Simulation summary

DFT-PBEsol run on monoclinic KLaSn2O6 in C2/m, #12 finished: Debye temperature from elastic constants = 333.7 K
DFT-r2SCAN run on tetragonal BeGeAs2 in I-42d, #122 finished: bulk modulus B0 = 77 GPa
DFT (LDA) run on hexagonal Nb4GaSiN2 in P-6m2, #187 (remark: doubtful: it includes the strain energy of another functional's geometry) finished: enthalpy of formation = -0.94 eV/atom
DFT-PBEsol run on hexagonal LaTlSSe in P-6m2, #187, cell parameters taken from YTlSSe finished: static relative permittivity = 19.5
TM run on cubic BaSrZnMoO6 in F-43m, #216 (remark: doubtful) finished: hole eff. mass (directional harmonic avg.) = 0.741 m_e
DFT-PBEsol run on rhombohedral ordered Zn0.5Mg0.5Se0.25Te0.75 in R3m, #160, -1% uniaxial deformation along [11-20] finished: lowest zone-center optical phonon frequency (negative if imaginary) = 27.76 1/cm
DFT-r2SCAN run on orthorhombic BaAgAsO4 in Cmcm, #63 finished: electron effective mass m* = 0.38 m_e
r2SCAN+D4 run on RbMgCl3 in Pm-3m, +1% biaxial strain in the (110) plane finished: static relative permittivity = 8.6
DFT (LDA) run on AlB2P3 in P3m1, -0.75% uniaxial strain along [0001] finished: cell volume per atom = 13.9 Å3/atom
PET-OMat-S (machine-learned potential) run on orthorhombic WTaRuNi in Pmmm, #47 finished: VRH shear modulus G = 77.71 GPa, polycrystalline Young's modulus (Hill) = 211.2 GPa, νH = 0.358, polycrystalline longitudinal elastic wave velocity vl = 4.866 km/s, transverse elastic wave velocity in the polycrystal = 2.285 km/s, Debye temperature from elastic constants = 313.1 K
DFT-r2SCAN run on rhombohedral NaSc2BiO6 in R3, #146, 16 GPa (remark: without LO-TO splitting) finished: top zone-centre optical mode = 720 1/cm
r2SCAN+D3(BJ) run on trigonal AsSeCl in P3m1, #156, 2 GPa finished: lowest zone-center optical phonon frequency (negative if imaginary) = 103.8 1/cm
DFT-PBEsol run on tetragonal YGaO2S in P4mm, #99 finished: maximum zone-centre phonon frequency ω_max of the modelled cell = 641.9 1/cm
WC run on rhombohedral KYS2 in R-3m, #166, (11-20)-plane biaxial strain: +2% (remark: without LO-TO splitting) finished: top zone-centre optical mode = 267 1/cm
DFT-r2SCAN run on cubic NaAg3HfS4 in P-43m, #215, shear strain of +1.12% between the [001] and [110] directions (remark: without LO-TO splitting) finished: top zone-centre optical mode = 368 1/cm
DFT-HSE06 run on SnGe4Si in Imm2, at 1.5 GPa finished: calculated lowest direct band-gap energy E_dir = 0.616 eV
DFT-PBEsol run on monoclinic ordered LiMgAl0.5Ga0.5O3 in C2, #5 finished: lowest zone-center optical phonon frequency (negative if imaginary) = 188.0 1/cm, orientationally averaged electronic relative permittivity εr,∞ = 3.485, direction-averaged n(0) = 1.867
DFT-HSE06 run on rhombohedral ordered Cd0.5Zn0.5SnO3 in R3, #146, cell parameters taken from CoZnSn2O6 finished: lowest zone-center optical phonon frequency (negative if imaginary) = 126.0 1/cm
WC run on VIr in Pm-3m finished: cell volume per atom = 13.8 Å3/atom; vs expt.: VIr (P4/mmm): volume = 14.00 Å³/atom (diffraction)
DFT-r2SCAN run on cubic LaAu4In in F-43m, #216 (remark: without LO-TO splitting) finished: top zone-centre optical mode = 186 1/cm
DFT-r2SCAN run on rhombohedral Pb3CdS4 in R-3m, #166 finished: lowest zone-center optical phonon frequency (negative if imaginary) = 37.76 1/cm
rVV10 run on Zr5S2Se6Te2 in P3m1 finished: enthalpy of formation = -1.29 eV/atom
r2SCAN+rVV10 run on orthorhombic NiBiSe in Pmn21, #31 finished: cell volume per atom = 20.4 Å3/atom
WC run on tetragonal NaAgGa2Te4 in I-4, #82 finished: calculated band-gap energy = 0.70 eV